First-principles data

crystal & symmetry & case & method & remark & highest-frequency Γ mode without LO–TO splitting [cm^-1] & experiment \\
\hline
purple plague (Al2Au) & Fm-3m & - & GGA-PBE & without LO-TO splitting & 251 & - \\
CsCl-type RuSi & Pm-3m & - & r²SCAN & without LO-TO splitting & 237 & - \\
alpha-Ga2O3 & R-3c & - & GGA-PBEsol & without LO-TO splitting & 670 & Ga2O3 (corundum, R-3c): highest zone-centre phonon = 686.7 cm⁻¹ (film, Raman scattering) \\
SnSSe & - & two-dimensional (2D) nanosheet & GGA-PBE & without LO-TO splitting & 322 & - \\
Cu6B2C3O3 & Pmm2 & - & MACE-MPA-0 (machine-learned potential) & without LO-TO splitting & 1641 & - \\
ordered Cd0.5Hg0.5Se & P3m1 & (11-20)-plane biaxial strain: -1.5% & GGA-PBEsol & without LO-TO splitting & 186 & - \\
Fe2CoNi & Cmmm & - & MACE-MPA-0 (machine-learned potential) & without LO-TO splitting & 249 & - \\
ordered In0.4Ga0.6N & C2 & - & SevenNet-l3i5 (machine-learned potential) & without LO-TO splitting & 604 & - \\
Bi2O2Se & I4/mmm & -2.4% axial strain in the [001] direction & PET-OMat-S+D3(BJ) (machine-learned potential) & without LO-TO splitting & 434 & - \\
double perovskite Ba2YTaO6 & Fm-3m & +1% axial strain in the [110] direction & GGA-PBE & without LO-TO splitting & 790 & - \\
NbReS4 & - & two-dimensional (2D) nanosheet & GGA-PBE & without LO-TO splitting & 441 & - \\
TlPbI3 & Pm-3m & P = 4 GPa & PET-MAD-S 1.6 (machine-learned potential) & without LO-TO splitting & 147 & - \\